Simulation summary

InGaMgO4 in R3m, (11-20) surface, 6.7 Å film by DFT (r2SCAN) → calculated lowest direct bandgap 2.356 eV
6H-ZnS (101̄0), slab thickness = 7.8 Å by DFT (PBE) → calculated lowest direct bandgap 0.951 eV [lab value: bulk ZnS (6H, P63mc): band gap 3.84 eV]
NaLiC2 in Imm2 by HSE06@PBE → calculated lowest direct bandgap 4.762 eV
rhombohedral ReIrLi₂O₆ in R3̄ by HSE06@PBE → calculated lowest direct bandgap 1.467 eV
Al3PSb2 in Imm2, (100) surface, 10.5 Å film by DFT (PBEsol) → calculated lowest direct bandgap 0.814 eV
zinc-blende AlSb (110), slab thickness = 10.9 Å by DFT (r2SCAN) → calculated lowest direct bandgap 1.452 eV [lab value: bulk AlSb (F-43m): smallest direct gap 2.22 eV]
orthorhombic SnAg₂BaSe₄ (010) in I222, slab thickness = 11.6 Å by DFT (PBEsol) → calculated lowest direct bandgap 1.049 eV
trigonal BiI₃ in P3̄1m by hybrid DFT (HSE06) → calculated lowest direct bandgap 2.824 eV [lab value: BiI3 (R-3): smallest direct gap 1.96 eV (single crystal, spectroscopic ellipsometry)]
monoclinic GaIn₂Se₃ in Cm, 2D slab, 2 layers thick by HSE06@PBE → calculated lowest direct bandgap 1.796 eV
zinc-blende GaSb in F-43m, (110) surface, 13.0 Å film by DFT-LDA → calculated lowest direct bandgap 0.563 eV [lab value: bulk GaSb (zincblende, F-43m): band gap 0.81 eV (4 K)]
3R-GaSe by PBE0@PBE → calculated lowest direct bandgap 2.310 eV [lab value: band gap 2.1 eV (Photoluminescence)]
monoclinic ZrO₂ (010) in P2₁/c, slab thickness = 7.8 Å by HSE06@PBE → calculated lowest direct bandgap 3.523 eV [lab value: bulk ZrO2 (monoclinic, P21/c): smallest direct gap 5.3 eV (electron energy loss spectroscopy)]